Simulation summary

| Formula | Symmetry | Case | Method | Remark | Result | experimental value |
|---|---|---|---|---|---|---|
| Cd2Si2SbPAs2 | C2 | - | r²SCAN | - | mean atomic volume 24.7 A^3/atom | - |
| ordered Si1.5Ge0.5C | Cmc2_1 | uniaxially strained by +1% along [100], zero transverse strain | HSE06 | - | effective mass of electrons 0.29 mₑ | - |
| Bi1 In1 S3 Sb2 Te3 | Cm | Cm chemical order, 67% hetero-pairs | r²SCAN | doubtful: it includes the strain energy of another functional's geometry | formation energy per atom -0.28 eV/atom | - |
| In7 N1 P6 | R3m | - | MACE-MPA-0 (machine-learned potential) | - | lowest zone-centre optic mode frequency (negative when imaginary) 29.53 cm-1 | - |
| Au1 Ba2 Co1 N2 | Pmmm | lattice fixed to that of Ba2CoCuN2 | r²SCAN | - | mean density of states in a window of roughly ±0.4 eV centred on E_F 0.295 states/eV per atom; largest atomic spin magnetic moment 1.342 μ_B | - |
| Co3 Nb2 Ti4 | P-3m1 | - | PBEsol | - | mean atomic volume 13.9 A^3/atom | - |
| Pb3Zn4Se7 | Cm | - | r²SCAN | - | directional harmonic mean hole mass ⟨1/m_h*⟩⁻¹ 0.857 mₑ | - |
| Cr3 Rh13 | Amm2 | 16 GPa | mBEEF | - | mean density of states in a window of roughly ±0.4 eV centred on E_F 0.953 states/eV per atom; spin polarization near E_F 11.28 % | - |
| Ru3Pt2Ag | Cm | -0.5% biaxial strain in the (001) plane | MS0 | - | mean density of states in a window of roughly ±0.2 eV centred on E_F 1.039 states/eV per atom | - |
| Co2 Ge2 Y1 | I4/mmm | - | HSE06 | - | theoretical band gap 0.00 eV | - |
| Cs4K2SbP | P-6m2 | - | PBEsol | - | a 5.974 angstrom; unit-cell edge length c 11.49 angstrom; mass density 3.564 g/cm^3; mean nearest-neighbor separation 3.581 angstrom | - |
| TaW4MoAs6 | P3m1 | -1.6% uniaxial strain along [0001] | SevenNet-0 (machine-learned potential) | - | mean atomic volume 18.1 A^3/atom | - |
| Nb4 W5 | I4/mmm | uniaxial [110] strain of +3.6% | vdW-DF-C09 | - | mean density of states in a window of roughly ±0.2 eV centred on E_F 0.572 states/eV per atom | - |
| Os5 Si1 Sn2 | I4/mmm | - | PBEsol | doubtful: the average over energy may be far from the value at the Fermi level itself, and can even change the other way | mean density of states in a window of roughly ±0.4 eV centred on E_F 0.709 states/eV per atom | - |
| C5 Si4 Zr1 | P3m1 | - | GFN1-xTB (tight binding) | without LO-TO splitting | ω_max(Γ) 830 cm-1 | - |
| Na3 Te4 V1 | R3m | 6 GPa | PBEsol | - | mean atomic volume 24.3 A^3/atom | - |
| CF4 phase II | - | 3 GPa | r2SCAN+D3(BJ) | - | effective mass of electrons 0.65 mₑ | - |
| F6 Rb1 U1 | R-3 | - | PBEsol+SOC | - | largest atomic spin magnetic moment 0.840 μ_B; maximum absolute m_orb over all atomic sites 0.955 μ_B | - |
| Sn3Ge2Pb7 | P3m1 | - | LDA | doubtful: it includes the strain energy of another functional's geometry | formation energy per atom 0.24 eV/atom | - |
| Ge2 Mo1 Si4 Ti2 | C222 | - | AM05 | - | mean density of states in a window of roughly ±0.2 eV centred on E_F 0.301 states/eV per atom | - |
| As2 Ga3 N1 | I-4m2 | - | PBEsol+D3 | - | lowest zone-centre optic mode frequency (negative when imaginary) 59.49 cm-1 | - |
| Ba1 O6 Sr1 Zr2 | P4/mmm | - | r²SCAN | - | a 5.910 angstrom; unit-cell edge length c 4.177 angstrom; mass density 5.729 g/cm^3; mean nearest-neighbor separation 2.261 angstrom | - |
| O3 Rb1 U1 | Pm-3m | - | PBEsol+SOC | - | largest atomic spin magnetic moment 0.812 μ_B; maximum absolute m_orb over all atomic sites 0.927 μ_B | ordered moment 0.2 μB (for U, low-temperature neutron powder diffraction) |
| Co1 Ir3 | I4/mmm | - | HSE06 | - | mean density of states in a window of roughly ±0.2 eV centred on E_F 0.533 states/eV per atom; spin polarization near E_F -16.74 %; largest atomic spin magnetic moment 2.266 μ_B | - |
| Fe3 Ge1 O4 | I-42m | lattice fixed to that of Cu3GeO4 | r²SCAN | - | mean nearest-neighbor separation 1.866 angstrom; mean bond length between the Fe site and its 4 nearest neighbours 2.041 angstrom | - |
| Pd2 Sc3 Zr1 | P4/mmm | - | PBEsol | - | formation energy per atom -0.59 eV/atom | - |
| Br4 Ga1 Hg1 | P-1 | - | r2SCAN+rVV10 | - | effective mass of electrons 1.21 mₑ | - |
| Ga | Pa-3 | - | LDA | doubtful | mean density of states in a window of roughly ±0.2 eV centred on E_F 0.351 states/eV per atom | - |
| NbRhCu4 | F-43m | - | rSCAN | - | theoretical band gap 0.00 eV | - |
| C10H6O2 | P-1 | - | HSE06+D3 | - | mean atomic volume 10.2 A^3/atom | - |
| Pd3Sn | P63/mmc | - | SCAN+rVV10 | - | mean density of states in a window of roughly ±0.2 eV centred on E_F 0.326 states/eV per atom | - |
| cyclohexasulfur (S) | - | - | optPBE-vdW | - | theoretical band gap 1.97 eV | S (native sulfur, Fddd): band gap 2.6 eV (approximate) |